RuNiAl2 (P4/mmm), +0.8% uniaxial strain along [001]
functional: PET-OMat-S (machine-learned potential)
remark: without LO-TO splitting
highest optical phonon frequency at Γ: 369 cm^-1

rutile TiO₂, +1% [100] uniaxial strain
functional: GGA-PBEsol
remark: without LO-TO splitting
highest optical phonon frequency at Γ: 790 cm^-1
experimental value: unstrained TiO2 (rutile, P42/mnm): highest zone-centre phonon = 826 cm⁻¹ (Raman-active B2g mode)

half-Heusler ZrNiSn (F-43m), +1% biaxial strain in the (001) plane
functional: GGA-PBEsol
remark: without LO-TO splitting
highest optical phonon frequency at Γ: 226 cm^-1

MgPbO₂ (P4/nmm, tetragonal)
functional: GGA-PBEsol
remark: without LO-TO splitting
highest optical phonon frequency at Γ: 644 cm^-1

MgHgZnTe3 (P3m1), -3% biaxial strain in the (0001) plane
functional: GGA-PBE
remark: without LO-TO splitting
highest optical phonon frequency at Γ: 265 cm^-1

cubic ScN, -2.25% biaxial strain parallel to (001)
functional: GGA-PBEsol
remark: without LO-TO splitting
highest optical phonon frequency at Γ: 379 cm^-1
experimental value: ScN (Fm-3m): highest zone-centre phonon = 340.7 cm⁻¹ (film, spectroscopic ellipsometry)

Mg₂TiSiO₆ (Cm, monoclinic)
functional: GGA-PBEsol
remark: without LO-TO splitting
highest optical phonon frequency at Γ: 983 cm^-1

SnSe₂, atomically thin sheet
functional: PET-MAD-S 1.6 (machine-learned potential)
remark: without LO-TO splitting
highest optical phonon frequency at Γ: 264 cm^-1

wurtzite InN, +0.75% [1-100] uniaxial strain
functional: GGA-PBEsol
remark: without LO-TO splitting
highest optical phonon frequency at Γ: 559 cm^-1
experimental value: InN (F-43m): highest zone-centre phonon = 457 cm⁻¹ (film, Raman scattering)

Sr₂SiMnO₆ (P-3m1, trigonal)
functional: CHGNet 0.3.0 (machine-learned potential)
remark: not the ground state; without LO-TO splitting
highest optical phonon frequency at Γ: 723 cm^-1

NaAu2 (Fd-3m), -1.5% biaxial strain in the (001) plane, other dimensions held
functional: PET-MAD-S 1.6 (machine-learned potential)
remark: without LO-TO splitting
highest optical phonon frequency at Γ: 214 cm^-1

Ca2F3Cl (R3m)
functional: SevenNet-0 (machine-learned potential)
remark: without LO-TO splitting
highest optical phonon frequency at Γ: 344 cm^-1

fluorite CaF₂, (001) biaxial strain, ε∥ = +2%, ε⊥ = 0
functional: SevenNet-0+D3(BJ) (machine-learned potential)
remark: without LO-TO splitting
highest optical phonon frequency at Γ: 300 cm^-1
experimental value: unstrained CaF2 (fluorite, Fm-3m): highest zone-centre phonon = 320 cm⁻¹ (Raman spectroscopy)

Y₂TaNbO₈ (Immm, orthorhombic)
functional: MACE-MPA-0 (machine-learned potential)
remark: without LO-TO splitting
highest optical phonon frequency at Γ: 758 cm^-1

PbGeSSe (Pmm2, orthorhombic)
functional: PET-OMat-S (machine-learned potential)
remark: without LO-TO splitting
highest optical phonon frequency at Γ: 228 cm^-1

Nb4Zn3Al6Si3 (Pmm2)
functional: PET-OMat-S (machine-learned potential)
remark: without LO-TO splitting
highest optical phonon frequency at Γ: 373 cm^-1